Calculated properties

Formula & Space group & Case & experiment & Functional & Remark & Volume [Å³/atom] \\
\hline
RuAl & P3m1 & - & RuAl (Pm-3m): volume 13.39 Å³/atom (diffraction) & PET-OMAD-S (machine-learned potential) & - & 14.1 \\
SnGeO4 & I-4m2 & -4.5% biaxial strain in the (100) plane & - & rigid-ion Morse (force field) & - & 11.0 \\
phi-AgIn2 & I4/mcm & +0.5% biaxial strain in the (001) plane & unstrained AgIn2 (I4/mcm): volume 22.17 Å³/atom (diffraction) & PET-MAD-S 1.6 (machine-learned potential) & - & 22.6 \\
T2-MgAl2C2 & - & +2% uniaxial strain along [11-20] & unstrained MgAl2C2 (P-3m1): volume 11.49 Å³/atom (298 K, diffraction) & GGA-PBE & - & 11.7 \\
antifluorite Li2Se & - & +1% uniaxial strain along [111] & unstrained Li2Se (Fm-3m): volume 18.05 Å³/atom (diffraction) & GGA-PBEsol & - & 17.7 \\
hexagonal diamond Si & - & +1.5% uniaxial strain along [11-20] & unstrained Si (Fd-3m): volume 20.02 Å³/atom (diffraction) & r²SCAN & - & 20.3 \\
CuTlTe2 & I-42d & - & - & GGA-PBEsol & - & 30.6 \\
rock-salt NaF & Fm-3m & - & volume 12.49 Å³/atom (341 K, diffraction) & revPBE & - & 13.7 \\
indium nitride (InN) & - & - & volume 15.39 Å³/atom (diffraction) & TPSS & - & 16.0 \\
aluminum arsenide (AlAs) & - & at 6 GPa & AlAs (F-43m) at ambient pressure: volume 22.67 Å³/atom (diffraction) & GGA-PBEsol & - & 21.3 \\
gallium phosphide (GaP) & - & - & volume 20.24 Å³/atom (diffraction) & GGA-PBEsol & - & 20.1 \\
Ta2NbCN2 & P3m1 & - & - & r²SCAN & - & 11.0 \\
intermetallic TiTaW2 & Cmm2 & - & - & PET-OMat-S (machine-learned potential) & - & 16.8 \\
β-cristobalite SiO2 & I-42d & - & SiO2 (P3121): volume 12.58 Å³/atom (diffraction) & GGA-PBEsol & - & 15.3 \\
Rb & Im-3m & at 1.5 GPa & Rb (Im-3m) at ambient pressure: volume 88.56 Å³/atom (90 K, diffraction) & GGA-PBEsol & - & 64.2 \\
ordered Al0.25In0.75N & P-43m & - & - & AM05+SOC & - & 14.1 \\
3C-SiC & - & +2% biaxial strain in the (110) plane & unstrained SiC (F-43m): volume 10.35 Å³/atom (diffraction) & SCAN & - & 10.7 \\
Ir & - & - & volume 14.15 Å³/atom (diffraction) & BLYP & - & 15.3 \\
antiperovskite Sr3SnO & Pm-3m & - & - & GGA-PBEsol & - & 26.5 \\
B2 CoAl & Pm-3m & +2.25% biaxial strain in the (111) plane & - & GGA-PBEsol & - & 11.6 \\
α-Li2O & - & -1% biaxial strain in the (001) plane & unstrained Li2O (Fm-3m): volume 8.19 Å³/atom (diffraction) & GGA-PBE & - & 8.4 \\
yttrium phosphide (YP6) & Pm-3m & - & - & GGA-PBEsol & - & 24.7 \\
Mg2Si & Fm-3m & -0.75% biaxial strain in the (001) plane & unstrained Mg2Si (Fm-3m): volume 21.34 Å³/atom (diffraction) & SevenNet-l3i5 (machine-learned potential) & - & 21.3 \\
CrB-type VB & - & - & volume 9.43 Å³/atom (diffraction) & PET-OMAD-S (machine-learned potential) & - & 8.9 \\
intermetallic LaPb3 & Pm-3m & - & volume 30.16 Å³/atom (diffraction) & GGA-PBE & - & 30.8 \\
rock-salt PbSe & Fm-3m & - & volume 28.71 Å³/atom (diffraction) & TPSS & - & 29.5 \\
zinc-blende GaAs & F-43m & at 1.5 GPa & GaAs (F-43m) at ambient pressure: volume 22.59 Å³/atom (diffraction) & GFN1-xTB (tight binding) & - & 23.4 \\
ordered ZnS0.5Se0.5 & P-4m2 & +1.5% biaxial strain in the (001) plane & - & PET-OMAD-S (machine-learned potential) & - & 21.0 \\
beta-HgS & F-43m & - & volume 25.05 Å³/atom (diffraction) & GGA-PBE & - & 27.0 \\
layered LiRhO2 & - & -0.8% uniaxial strain along [11-20] & - & GGA-PBEsol & - & 9.3 \\
TiCu & Pmma & - & TiCu (P4/mmm): volume 14.08 Å³/atom (diffraction) & SevenNet-0 (machine-learned potential) & doubtful: it relaxed to a cell whose proportions differ from the given one's by over 8% & 14.5 \\
calcium germanide (CaGe) & Cmcm & - & - & GGA-PBE & - & 25.3 \\